| Crystal | Space group | Method | Computed band gap [eV] | experiment |
|---|---|---|---|---|
| Lu2LiNaO4 | Pmma | DFT-HSE06 | 5.82 | - |
| MoNTe | P4/nmm | DFT-HSE06 | 0.00 | - |
| Sn2GaCl5 | I4/mcm | DFT-HSE06 | 3.70 | - |
| La2S3 (lanthanum sulfide) | Cmcm | DFT-HSE06 | 1.72 | La2S3 (phase not stated): band gap 2.8 eV |
| LuF3 | Pnma | DFT-HSE06 | 9.99 | - |
| CuYCa2S4 | Amm2 | DFT-r2SCAN | 1.32 | - |
| cubic RbClO4 | F-43m | DFT-HSE06 | 7.16 | - |
| Hg2Na10O7 | C2 | DFT-r2SCAN | 2.19 | - |
| AgCs2IBr2 | Pnma | HSEsol | 3.89 | band gap 3.53 eV (powder, UV-vis absorption) |
| tetragonal Na3SbS4 | P-421c | DFT-HSE06 | 3.10 | - |
| PbMg2I6 | P-3m1 | HSE06+D3 | 3.03 | - |
| SrBaI4 | P2_1/m | r2SCAN+rVV10 | 3.73 | - |